DFT results

We ran r2SCAN+rVV10 on InGa3O6 in No. 8 and found that its bulk modulus is 65 GPa. We ran r2SCAN on Ti3Zn2Ga in No. 65 and found that its bulk modulus is 118 GPa. When Li3RhH4 in No. 63 is calculated with r2SCAN, the bulk modulus is 42 GPa. We ran r2SCAN on SnIrTe in P21/c and found that its bulk modulus is 115 GPa. We ran PBEsol on B2 TbZn and found that its bulk modulus is 66 GPa. When Ca10(PO4)6Se in No. 147 is calculated with r2SCAN, the bulk modulus is 89 GPa. We ran r2SCAN on Cr3Ir7 in C2/m and found that its bulk modulus is 292 GPa. We ran PBEsol on A15 Ti3Ir in Pm-3n and found that its bulk modulus is 179 GPa. We ran r2SCAN+rVV10 on In3AlAs4 in No. 215 and found that its bulk modulus is 25 GPa. We ran r2SCAN on low cristobalite (SiO2) and found that its bulk modulus is 15 GPa. Experimentally, it has a bulk modulus of 16.4 GPa (single crystal, Brillouin scattering). When YWC2 in No. 62 is calculated with r2SCAN, the bulk modulus is 215 GPa. When ErCoSi in No. 62 is calculated with r2SCAN, the bulk modulus is 108 GPa. We ran r2SCAN on Pd4Au4Cd in I4/mmm and found that its bulk modulus is 159 GPa. When Ta2Fe3Ge in P63/mmc is calculated with r2SCAN, the bulk modulus is 191 GPa. We ran r2SCAN on westerveldite (FeAs) and found that its bulk modulus is 95 GPa. In the lab, it shows a bulk modulus of 113.5 GPa (orthorhombic MnP-type, powder, 300 K, x-ray diffraction in diamond anvil cell). We ran r2SCAN on CaLuMn4Si4 in No. 123 and found that its bulk modulus is 86 GPa. We ran r2SCAN on Ca2BN2Cl in Pnma and found that its bulk modulus is 67 GPa. We ran r2SCAN on K6MgCl8 in No. 225 and found that its bulk modulus is 18 GPa. When BiSb3Se6 in No. 26 is calculated with r2SCAN+rVV10, the bulk modulus is 27 GPa. We ran r2SCAN on La2In in No. 187 and found that its bulk modulus is 41 GPa. We ran r2SCAN on CeFe2H6 in No. 65 and found that its bulk modulus is 90 GPa. When K2Ti2O5 in No. 12 is calculated with r2SCAN, the bulk modulus is 69 GPa. When Li2Cd2O3 in C2/m is calculated with r2SCAN, the bulk modulus is 74 GPa. We ran r2SCAN on NiAs-type PtBi and found that its bulk modulus is 119 GPa. We ran PBEsol on Fe4Ni in No. 12 and found that its bulk modulus is 211 GPa. As measured, Fe0.8Ni0.2 (alloy, ε (hcp), P63/mmc) has a bulk modulus of 171.8 GPa (high-pressure phase, extrapolated to zero pressure, diamond-anvil XRD). We ran r2SCAN on NaAl(CO3)(OH)2 in No. 74 and found that its bulk modulus is 61 GPa. We ran r2SCAN on Hf2TaSi2 in No. 127 and found that its bulk modulus is 176 GPa. We ran r2SCAN on CdAlAsSe in Pmn21 and found that its bulk modulus is 61 GPa. When TiPtAl in No. 194 is calculated with r2SCAN, the bulk modulus is 170 GPa. When orthorhombic ZnSiN2 in Pna21 is calculated with r2SCAN, the bulk modulus is 212 GPa. When Fe3Ga2Si4 in Cmcm is calculated with r2SCAN, the bulk modulus is 188 GPa. When YNiSn in No. 189 is calculated with r2SCAN, the bulk modulus is 101 GPa.